DFT results

Ba2SrMnReO8 (R3m); HSE06; net magnetic moment μ 0.31 μB/atom
La3SbTe2 (Immm); PBEsol; average DOS within approximately ±0.2 eV of the Fermi level 0.553 states/eV per atom; isotropic shear modulus μ (Hill approximation) 29.36 GPa; isotropic Young's modulus in the Voigt–Reuss–Hill (VRH) scheme 75.81 GPa; Hill-averaged Poisson ratio 0.291; aggregate compressional wave velocity VP 3.867 km s⁻¹; polycrystalline transverse sound velocity 2.099 km s⁻¹
tetragonal ScW (P4/nmm, tetragonal); HSE12s; average volume per atom 19.8 Å3/atom
tetragonal VNb2CN2 (I4/mmm, tetragonal), at the lattice parameters of TiNb2CN2; r2SCAN; theoretical band-gap energy 0.00 eV
LiSrAs (P63/mmc); PBEsol; average volume per atom 23.1 Å3/atom; vs measured: LiSrAs (Pnma): volume = 23.13 Å³/atom (295 K, diffraction)
Y3Ru2Cu (P4/mmm); LDA; average DOS within approximately ±0.2 eV of the Fermi level 0.546 states/eV per atom
orthorhombic Co2CuAl (Fmmm, orthorhombic); EAM (force field); average volume per atom 12.5 Å3/atom
monoclinic Sr2Sn4Te5S (C2/m, monoclinic); revTPSS; me* 0.16 m0
tetragonal LiHg2GaTe4 (I-42m, tetragonal); r2SCAN; volumetric mass density 6.271 g cm⁻³; average nearest-neighbor distance ⟨dNN⟩ 2.704 Å; a-axis length 6.483 Å; lattice constant c 12.45 Å; mean Li-site bond distance (CN = 4) 2.776 Å
rhombohedral Sc2ZnAl3 (R-3m, rhombohedral); PET-OMat-S (machine-learned potential) (remark: without LO-TO splitting); ω_max(Γ) 436 cm⁻¹
VPt (Pm-3m), on the lattice of VRu; rSCAN; highest spin moment of any atom 1.926 μB
CsMgAgTe2 (Cmme); optPBE-vdW; hole effective mass (harmonic mean over directions) 0.768 m0; isotropic shear modulus μ (Hill approximation) 7.17 GPa; isotropic Young's modulus in the Voigt–Reuss–Hill (VRH) scheme 18.74 GPa; Hill-averaged Poisson ratio 0.307; aggregate compressional wave velocity VP 2.354 km s⁻¹
tetragonal Ti3RePt2 (P4/mmm, tetragonal); r2SCAN; volumetric mass density 12.93 g cm⁻³; average nearest-neighbor distance ⟨dNN⟩ 2.692 Å; a-axis length 3.219 Å; lattice constant c 8.919 Å; mean Pt-site bond distance (CN = 14) 2.903 Å
Pb4P2IBr (P2/m), on the lattice of Ba4P2IBr; HSE06; theoretical smallest direct gap 0.335 eV
trigonal Mg2CdO3 (P-3m1, trigonal), (10-10) plane strained biaxially by +0.8%; PBEsol; strain energy 1.159 meV atom⁻¹; mean biaxial stress (tension positive) 2.420 GPa
monoclinic SrSc2O4 (P21/m, monoclinic); r2SCAN; lowest zone-center optical phonon frequency (negative if imaginary) 84.64 cm⁻¹; mean electronic dielectric constant ε∞ 3.821; direction-averaged n(0) 1.955
monoclinic FeNi2S4 (C2/m, monoclinic), at the lattice parameters of FeNi2Se4; WC; average DOS within approximately ±0.2 eV of the Fermi level 0.684 states/eV per atom; spin polarization around the Fermi energy -37.29 %; highest spin moment of any atom 3.158 μB
rhombohedral WS2; r2SCAN+rVV10 (remark: doubtful); lattice thermal conductivity in the c direction at room temperature 2.712 W/(m·K); vs measured: WS2 (P63/mmc): thermal conductivity = 2.9 W/(m K) (along c, 295 K, frequency-domain thermoreflectance)
tetragonal Cs2HgS2 (I4/mmm, tetragonal); r2SCAN; lowest zone-center optical phonon frequency (negative if imaginary) 18.18 cm⁻¹; average κL at room temperature 1.153 W/(m·K); κL perpendicular to c at room temperature 1.150 W/(m·K); lattice thermal conductivity in the c direction at room temperature 1.157 W/(m·K); lattice thermal conductivity (κxx + κyy + κzz)/3 at room temperature with one isotope per element 1.154 W/(m·K)
orthorhombic In5P4Sb (Imm2, orthorhombic), (100) plane strained biaxially by -2.4%; PBEsol (remark: without LO-TO splitting); ω_max(Γ) 342 cm⁻¹
cubic Y3Al (Pm-3m, cubic); PET-OMAD-S (machine-learned potential); average volume per atom 26.2 Å3/atom
diamond (C), +1.12% shear, axes [001] and [110]; evGW0@r2SCAN; theoretical smallest direct gap 7.460 eV; vs measured: unstrained C (diamond, Fd-3m): smallest direct gap = 7.2 eV (298 K)
orthorhombic Ti3Ge4Si2 (C222, orthorhombic); r2SCAN; e-ph coupling constant 0.373; electron mean free path at room temperature 7.644 nm
orthorhombic AuAlO2 (Pna21, orthorhombic); optPBE-vdW; hole effective mass (harmonic mean over directions) 2.133 m0
tetragonal La6InAgZn4 (I4/mmm, tetragonal), uniaxial [001] strain of -2.4%; r2SCAN; theoretical band-gap energy 0.00 eV
MgCuLa (P-62m); HSE06; average DOS within approximately ±0.2 eV of the Fermi level 0.699 states/eV per atom
orthorhombic Na3Sr3Zn3BiAs2 (Imm2, orthorhombic); r2SCANh+SOC; average volume per atom 26.5 Å3/atom
tetragonal LaTaN2Te (P4mm, tetragonal); vdW-DF-cx; average volume per atom 20.4 Å3/atom
monoclinic BaSr4N2S2 (C2/m, monoclinic); PBEsol+D3; E_form -1.52 eV/atom
TiSi2-type RuAl2, (001) in-plane biaxial strain of -3%, no out-of-plane cell relaxation; N12-SX; theoretical smallest direct gap 1.965 eV; strain energy 40.86 meV atom⁻¹; mean biaxial stress (tension positive) -16.91 GPa
NaBrF2 (P63/mmc); r2SCAN; me* 0.84 m0
cubic LiTiPdGa (F-43m, cubic); r2SCAN; volumetric mass density 6.772 g cm⁻³; average nearest-neighbor distance ⟨dNN⟩ 2.640 Å; a-axis length 6.096 Å; mean Ga-site bond distance (CN = 8) 2.640 Å